Computed values

[PBEsol] Ge2NpRh2 [I4/mmm], ε_biax = +0.5% in the (110) plane: net moment = 0.84 μB/atom
[PBEsol] AlB4P3As2 [R3m]: volume = 14.0 Å³/atom
[SCAN0] C12H11Cl3CoN6 [P-1], at 3 GPa: calculated band gap = 4.61 eV
[r²SCAN-L] Ag2Ga2ScSr [P-3m1], +2.25% uniaxial deformation along [0001], cell otherwise fixed: density of states within about 0.2 eV of the Fermi level = 0.530 states/eV per atom, energy relative to the unstrained cell = 2.269 meV/atom, uniaxial stress, positive in tension = 1.682 GPa
[HSE06] Pt2Si3 [P63/mmc], at 8 GPa: calculated band gap = 0.00 eV
[r²SCAN+D4] calcium peroxide [Pa-3]: hole mass (harmonic mean over directions) = 1.951 m_e
[PBEsol] CuNa5O2Te [P4/mmm]: lattice constant a = 4.699 Å, lattice constant c = 8.336 Å, density = 3.050 g/cm³, mean distance to the nearest neighbour = 2.264 Å
[r2SCAN] Cu4SSeSn2Te4 [Cm], fixed Cu4Ge2SeSTe4 cell: mean distance to the nearest neighbour = 2.395 Å, mean distance from the Sn site to its 4 nearest neighbours = 2.657 Å
[rev-vdW-DF2] sulfur [C2/m]: volume = 21.2 Å³/atom; vs experiment: S (Fddd): volume = 26.15 Å³/atom (293 K, diffraction)
[PBEsol] BaNbP2O8 [P-3m1], +3.38% shear strain between [0001] and [1-100]: energy relative to the unstrained cell = 2.133 meV/atom, shear stress = 1.352 GPa
[PBEsol] GeO4W [Pnna]: hole mass (harmonic mean over directions) = 2.571 m_e
[SevenNet-l3i5 (machine-learned potential)] MgO6SnZn4 [P3] (remark: without LO-TO splitting): top optical phonon = 533 cm-1